Computed values

orthorhombic Ni₃PtFe₄ [Cmmm], uniaxially strained by +2% along [010] by PBE → largest Pt–ligand distance in the first coordination shell 2.613 Å, average transverse strain -0.618 %
Nb4Co7Ge6 [Im-3m] by LAK → total magnetic moment per atom 0.61 μB/atom
rhombohedral CrTiSe₃ [R3c] by PBE → volume per atom 20.2 Å^3/atom
Ti3SnO8 [C2/m], -1.2% biaxial strain in the (001) plane by PBE → hole eff. mass (directional harmonic avg.) 2.654 m₀
Cs2AuInBr6 [Fm-3m], at 1.5 GPa by PBEsol → volume per atom 31.3 Å^3/atom
rhombohedral WSnAg₂O₆ [R3̄] by HSE06@PBE → theoretical band gap 3.80 eV
Al₂ZnO₄ spinel [Fd3̄m] by SevenNet-l3i5 (machine-learned potential) → incompressibility 191 GPa [measured: bulk modulus 208.5 GPa (gahnite, adiabatic, Brillouin scattering)]
InPO3 [R3m] by LDA → volume per atom 11.4 Å^3/atom
CdTa2O6 [P42/mnm] by r2SCAN → theoretical Eg^dir 3.211 eV
B20 RuGe by B3LYP (remark: doubtful: the step to a band edge, which was taken from another method's bands, may not hold here) → theoretical band gap 0.97 eV [measured: band gap 0.15 eV (B20 cubic, ceramic, electrical resistivity)]
hexagonal Zn₃Cs₂N₂Se [P6/mmm], pressure: 1.5 GPa by rSCAN → theoretical band gap 0.73 eV
GeSb₂Se₄, sheet, uniaxial ΔL/L0 = -1% along the in-plane direction orthogonal to a shortest lattice vector by LDA (remark: doubtful: the gap is so narrow that the bands may be crossed or inverted) → theoretical Eg^dir 0.384 eV
orthorhombic HgCdPBr [Pmm2], uniaxially strained by +0.5% along [010] by PBEsol → largest Br–ligand distance in the first coordination shell 3.072 Å, average transverse strain -0.181 %
orthorhombic ordered Ta₀.₅Nb₁.₅AsN [Pmm2] by PBEsol → ΔEf -0.71 eV per atom
MgZnCl4 [P-4m2], +2% uniaxial strain along [110] by rev-vdW-DF2 → hole eff. mass (directional harmonic avg.) 1.710 m₀, energy difference ΔE with respect to the unstrained lattice 0.344 meV per atom, uniaxial tensile stress (negative in compression) 0.264 GPa
hexagonal ReNbS₂Te₂ [P6̄m2] by r²SCAN+D3(BJ) → near-Fermi-level density of states (DOS, window half-width ≈ 0.2 eV) 0.934 states/eV per atom